Task: estimate the HLE17 result for Pt5Ag (P4/mmm, no. 123) ((100)-plane biaxial strain: +1.6%, cell clamped out of plane).
Answer: computed band gap 0.00 eV

Task: estimate the r2SCAN meta-GGA result for Ag2HgSnSe3Te (Cm, no. 8).
Answer: formation energy -0.26 eV per atom

Task: estimate the BEEF-vdW result for Ta3W2CN4 (P3m1, no. 156) (lattice fixed to that of Ta3Zr2CN4).
Answer: density of states within about 0.2 eV of the Fermi level 0.242 states/eV per atom

Task: estimate the HISS+SOC result for bismuth oxyselenide (I4/mmm, no. 139) (+1.5% shear deformation between [001] and [100]) (remark: doubtful).
Answer: hole mass (harmonic mean over directions) 0.451 m_e
In the lab, unstrained Bi2O2Se (I4/mmm) shows a hole mass of 0.3 m_e (single crystal, transverse, ARPES).

Q: What does DFT (PBEsol) give for nickel(II) selenide (Cmcm, no. 63)?
A: The volume is 14.7 Å³ per atom.
Experimentally, NiSe (P63/mmc) has a volume of 15.51 Å³/atom (diffraction).

Task: estimate the DFT (PBEsol) result for MnIr2Zn (P4/mmm, no. 123) (remark: not the ground state).
Answer: elastic constant C12 104.0 GPa, elastic constant C13 195.6 GPa, elastic constant C33 352.1 GPa, elastic constant C44 136.2 GPa, largest spin moment on one atom 0.799 μB and Poisson's ratio (Hill average) 0.284

Q: What does PET-OMat-S (machine-learned potential) give for La3NiGa5 (P-62m, no. 189) (remark: without LO-TO splitting)?
A: The highest zone-center phonon is 158 cm⁻¹.

Task: estimate the HSE06 hybrid DFT result for AgSnGaF6 (P3) (remark: doubtful: it includes the strain energy of another functional's geometry).
Answer: formation energy -2.21 eV per atom

Q: What does WC give for NiCu (P3m1, no. 156) (at p = 8 GPa)?
A: The computed band gap is 0.00 eV.

Q: What does DFT (PBEsol) give for sodium aurate (C2/m, no. 12)?
A: The density is 7.786 g/cm³, the mean distance to the nearest neighbour is 2.106 Å, the lattice constant a is 6.630 Å, the lattice constant b is 3.017 Å, the lattice constant c is 6.147 Å and the β of the conventional cell is 119.1 °.

Task: estimate the HLE16 result for RbHg2ScTe4 (I222, no. 23) (+0.75% shear deformation between [010] and [100]).
Answer: electron effective mass 1.16 electron masses

Q: What does DFT-LDA give for C16H12S2 (P21) (remark: doubtful)?
A: The hole mass (harmonic mean over directions) is 6.058 m_e.

Task: estimate the HSE06 hybrid DFT result for In2AlAsSb2 (F222) (+3% uniaxial strain along [001]).
Answer: computed band gap 0.00 eV

Q: What does r2SCAN+D3(BJ) give for InBi4Se7 (P-3m1, no. 164) ((0001)-plane biaxial strain: +2%)?
A: The volume is 28.8 Å³ per atom.

Q: What does r2SCAN meta-GGA give for Sr4TaNbN2O6 (Amm2, no. 38)?
A: The volume is 14.8 Å³ per atom.

Task: estimate the DFT (PBEsol) result for ordered ScTe0.5S0.5 (P4/mmm, no. 123) (lattice fixed to that of Sc2TeSe).
Answer: bulk modulus 66 GPa